Experiment gives unstrained C (P63/mmc) a volume of 8.82 Å³/atom (diffraction). With GFN1-xTB (tight binding), we obtain for graphite (C) (P6_3/mmc) ((0001) in-plane biaxial strain of +1%) an average volume per atom of 8.7 Å^3/atom.
Calculations on hexagonal InAgPCl (P-6m2) with DFT (PBE) yield an average volume per atom of 26.5 Å^3/atom.
Calculations on MnCo (P-6m2) (-1.5% uniaxial strain along [0001]) with DFT (PBEsol) yield an average volume per atom of 9.9 Å^3/atom.
Experiment gives PdTe2 (P-3m1) a volume of 23.90 Å³/atom (113 K, diffraction). With r2SCAN+rVV10, we obtain for cubic PdTe2 (Pa-3) an average volume per atom of 24.4 Å^3/atom.
Calculations on cubic ordered Mg0.5Zn0.5Al2O4 (F-43m) (at 20 GPa) with DFT (PBE) yield an average volume per atom of 8.9 Å^3/atom.
With MACE-MPA-0 (machine-learned potential), we obtain for rhombohedral Ga2InScO6 (R3) an average volume per atom of 11.3 Å^3/atom.
Calculations on HfZrGe2O8 (C222) with DFT (PBEsol) yield an average volume per atom of 12.3 Å^3/atom.
Calculations on monoclinic ordered Hf0.6Zr0.4C (C2/m) with DFT (PBE) yield an average volume per atom of 12.8 Å^3/atom.
With DFT (PBEsol), we obtain for MnFe2Ni3 (P4/mmm) an average volume per atom of 10.7 Å^3/atom.
Calculations on CsKI2 (P-3m1) with DFT (PBEsol) yield an average volume per atom of 49.6 Å^3/atom.
Calculations on orthorhombic ordered In0.75Ga0.25Te (Cmmm) with r2SCAN meta-GGA yield an average volume per atom of 29.1 Å^3/atom.
In the lab, CuSe (P63/mmc) at ambient pressure shows a volume of 19.31 Å³/atom (diffraction). With PET-OMAD-S (machine-learned potential), we obtain for hexagonal CuSe (at 10 GPa) an average volume per atom of 17.5 Å^3/atom.
With DFT (PBEsol), we obtain for A15 AlNb3 ((110) in-plane biaxial strain of -1%) an average volume per atom of 16.9 Å^3/atom.
Calculations on monoclinic InAl6YN8 (C2/m) (at 12 GPa) with PET-OMat-S (machine-learned potential) yield an average volume per atom of 9.5 Å^3/atom.
Calculations on cubic ZrV (Pm-3m) (+2.4% strain applied along the [001] axis) with DFT (PBEsol) yield an average volume per atom of 18.4 Å^3/atom.
Calculations on tetragonal Hf2LaKS6 (P4/mmm) with DFT (PBEsol) yield an average volume per atom of 23.5 Å^3/atom.
Measurements on Ta2O5 (Pmmm) find a volume of 12.73 Å³/atom (diffraction). Calculations on Ta2O5 (Pmmn) with DFT-LDA yield an average volume per atom of 13.6 Å^3/atom.
With DFT (PBEsol), we obtain for trigonal ordered In0.5Ga0.5N (P3m1) an average volume per atom of 13.4 Å^3/atom.
With DFT (PBEsol), we obtain for tetragonal NiTaSi2 (I4/mmm) (at 5 GPa) an average volume per atom of 13.0 Å^3/atom.
Calculations on TiSi (Cmmm) (-3% biaxial strain in the (001) plane) with DFT (PBEsol) yield an average volume per atom of 13.6 Å^3/atom.
With DFT (PBEsol), we obtain for tetragonal HfIn2BaO6 (P4/mmm) an average volume per atom of 13.5 Å^3/atom.
Calculations on orthorhombic VTiSi2 (Immm) (+2% strain applied along the [001] axis) with MACE-MPA-0 (machine-learned potential) yield an average volume per atom of 13.7 Å^3/atom.
Calculations on monoclinic ordered Sb2S1.5Te1.5 (C2/m) ((001) in-plane biaxial strain of +1%) with PBE+D3(BJ) yield an average volume per atom of 28.6 Å^3/atom.
With PET-OMAD-S+D3(BJ) (machine-learned potential), we obtain for orthorhombic ordered Cd0.5Zn0.5Ge2O5 (Amm2) ((001) in-plane biaxial strain of -2.4%) (remark: doubtful: it relaxed to a cell whose proportions differ from the given one's by over 8%) an average volume per atom of 10.9 Å^3/atom.